{"formula": "Sc2CdO4", "sg": "Pnma", "xc": "hybrid DFT (HSE06)", "theoretical minimum direct band gap [eV]": 4.29, "theoretical Eg^SOC [eV]": 4.29}
{"formula": "Zn2CdO3", "sg": "Cmc21", "xc": "hybrid DFT (HSE06)", "theoretical minimum direct band gap [eV]": 1.87, "theoretical Eg^SOC [eV]": 1.85}
{"formula": "YAlGeO5", "sg": "Pbam", "xc": "hybrid DFT (HSE06)", "theoretical minimum direct band gap [eV]": 6.10}
{"formula": "CuCd2InSe4", "sg": "I-42m", "xc": "hybrid DFT (HSE06)", "theoretical minimum direct band gap [eV]": 1.04, "measured": "CuCd2InSe4 (alloy, F-43m): band gap 1.05 eV"}
{"formula": "Ag4SiO4", "sg": "P42/n", "xc": "hybrid DFT (HSE06)", "theoretical minimum direct band gap [eV]": 2.27, "theoretical Eg^SOC [eV]": 1.98, "D_calc [g/cm³]": 6.36, "energy above the lowest-energy combination of other phases [meV atom⁻¹]": 4}
{"formula": "scheelite-type CaMoO4", "sg": "I41/a", "xc": "r2SCANh", "theoretical minimum direct band gap [eV]": 4.73, "D_calc [g/cm³]": 4.29, "energy above the lowest-energy combination of other phases [meV atom⁻¹]": -188, "measured": "band gap 3.79 eV (tetragonal scheelite, powder, UV-vis diffuse reflectance), density 4.255 g/cm³ (tetragonal, X-ray density)"}
{"formula": "AgZn3GaS5", "sg": "P1", "xc": "hybrid DFT (HSE06)", "theoretical minimum direct band gap [eV]": 2.91}
{"formula": "Sc2TeSe2", "sg": "Fddd", "xc": "HSE06+D3", "theoretical minimum direct band gap [eV]": 0.52, "theoretical Eg^SOC [eV]": 0.38, "D_calc [g/cm³]": 5.06, "energy above the lowest-energy combination of other phases [meV atom⁻¹]": 18}
{"formula": "ZrCaN2", "sg": "R-3m", "xc": "DFT (r2SCAN)", "theoretical minimum direct band gap [eV]": 1.47}
{"formula": "VRh7Se36Cl24", "sg": "P1", "xc": "hybrid DFT (HSE06)", "theoretical minimum direct band gap [eV]": 2.40}
{"formula": "calcite-type VBO3", "sg": "R-3c", "xc": "r2SCAN+U+rVV10", "theoretical minimum direct band gap [eV]": 1.19}
{"formula": "GaCd2LiTe4", "sg": "I-4", "xc": "hybrid DFT (HSE06)", "theoretical minimum direct band gap [eV]": 1.92}
{"formula": "Nb2O13Se4", "sg": "Pc", "xc": "hybrid DFT (HSE06)", "theoretical minimum direct band gap [eV]": 3.84, "theoretical Eg^SOC [eV]": 3.83, "D_calc [g/cm³]": 4.16, "energy above the lowest-energy combination of other phases [meV atom⁻¹]": -31}
{"formula": "caledonite (Pb5Cu2(CO3)(SO4)3(OH)6)", "xc": "hybrid DFT (HSE06)", "theoretical minimum direct band gap [eV]": 4.34}
{"formula": "InSiTe3", "sg": "P-31m", "xc": "hybrid DFT (HSE06)", "theoretical minimum direct band gap [eV]": 1.26, "theoretical Eg^SOC [eV]": 0.81}
{"formula": "chalcopyrite AlAgS2", "xc": "hybrid DFT (HSE06)", "theoretical minimum direct band gap [eV]": 3.19, "measured": "band gap 3.13 eV (chalcopyrite)"}
{"formula": "BiBaO2Cl", "sg": "Cmcm", "xc": "hybrid DFT (HSE06)", "theoretical minimum direct band gap [eV]": 4.39, "measured": "band gap 3.71 eV (powder, UV-vis diffuse reflectance)"}
{"formula": "VMn2O5", "sg": "C2/c", "xc": "hybrid DFT (HSE06)", "theoretical minimum direct band gap [eV]": 1.77}
{"formula": "orthorhombic CuSrO2", "xc": "DFT (r2SCAN)", "theoretical minimum direct band gap [eV]": 1.14, "measured": "band gap 1.42 eV (single crystal, 300 K, polarized absorption)"}
{"formula": "spinel ZnGa2O4", "sg": "Fd-3m", "xc": "hybrid DFT (HSE06)", "theoretical minimum direct band gap [eV]": 4.56, "theoretical Eg^SOC [eV]": 4.36}
{"formula": "ordered AlAs0.5P0.5", "sg": "P-4m2", "xc": "hybrid DFT (HSE06)", "theoretical minimum direct band gap [eV]": 2.12, "theoretical Eg^SOC [eV]": 1.83}
{"formula": "BaGeN2", "sg": "Pbca", "xc": "hybrid DFT (HSE06)", "theoretical minimum direct band gap [eV]": 3.82, "D_calc [g/cm³]": 6.30, "energy above the lowest-energy combination of other phases [meV atom⁻¹]": 61}
{"formula": "Y3InO6", "sg": "R-3", "xc": "hybrid DFT (HSE06)", "theoretical minimum direct band gap [eV]": 5.37, "measured": "Y1.5In0.5O3 (alloy, Ia-3): band gap 4.7 eV (film, UV-vis transmission)"}
{"formula": "YSbSe3", "sg": "Pnma", "xc": "r2SCAN+rVV10", "theoretical minimum direct band gap [eV]": 1.07}